DFT results

Compound, Symmetry, System, Theory, Remark, Result, experiment
NbSn₂SSe₅, P3m1, -, rev-vdW-DF2, doubtful, unit-cell parameter c 18.23 Å, -
Ti2ZnN, R-3m, +1.6% uniaxial strain along [1-100], DFT (r2SCAN), -, unit-cell parameter c 19.88 Å; crystallographic density Dx 5.562 g cm⁻³; average nearest-neighbor distance 2.250 Å; shortest center-to-vertex distance in the Ti coordination polyhedron 2.073 Å; longest Ti–neighbour distance in the first coordination sphere 2.093 Å; mean ε_trans -0.379 %, -
Eu2STe, P4/mmm, +1% uniaxial strain along [100], DFT-PBEsol, -, unit-cell parameter c 6.096 Å; crystallographic density Dx 6.789 g cm⁻³; average nearest-neighbor distance 3.048 Å; shortest center-to-vertex distance in the Eu coordination polyhedron 3.048 Å; longest Eu–neighbour distance in the first coordination sphere 3.050 Å; mean ε_trans -0.287 %, -
Na₃Ag₃As₂, R3̄m, uniaxial strain ε = +2.4% along [11̄00], hybrid DFT (HSE06), -, unit-cell parameter c 20.36 Å; crystallographic density Dx 4.692 g cm⁻³; average nearest-neighbor distance 2.772 Å; shortest center-to-vertex distance in the Na coordination polyhedron 2.928 Å; longest Na–neighbour distance in the first coordination sphere 3.837 Å; mean ε_trans -0.787 %, -
V₅S₄, I4/m, ε_biax = +1.2% in the (100) plane, DFT (r2SCAN), -, unit-cell parameter c 3.206 Å; crystallographic density Dx 4.961 g cm⁻³; average nearest-neighbor distance 2.348 Å; shortest center-to-vertex distance in the V coordination polyhedron 2.321 Å; longest V–neighbour distance in the first coordination sphere 2.626 Å; εzz (z normal to the (100) plane) -1.031 %, "unstrained V5S4 (I4/m): a = 8.988, c = 3.224 Å (diffraction)"
C₃H₅Sb₃O₈, Cmc2₁, -, rVV10, doubtful, unit-cell parameter c 5.798 Å, -
Sr₂Pd₃CuBi₄, P4̄m2, uniaxial strain ε = -2.4% along [100], DFT (r2SCAN), -, unit-cell parameter c 11.26 Å; crystallographic density Dx 9.165 g cm⁻³; average nearest-neighbor distance 2.898 Å; shortest center-to-vertex distance in the Pd coordination polyhedron 2.712 Å; longest Pd–neighbour distance in the first coordination sphere 2.807 Å; mean ε_trans 0.940 %, -
MgMnCu₄Zn₂, P4/mmm, ε_biax = +1.5% in the (100) plane, DFT (r2SCAN), -, unit-cell parameter c 6.168 Å; crystallographic density Dx 7.167 g cm⁻³; average nearest-neighbor distance 2.560 Å; shortest center-to-vertex distance in the Mn coordination polyhedron 2.553 Å; longest Mn–neighbour distance in the first coordination sphere 2.582 Å, -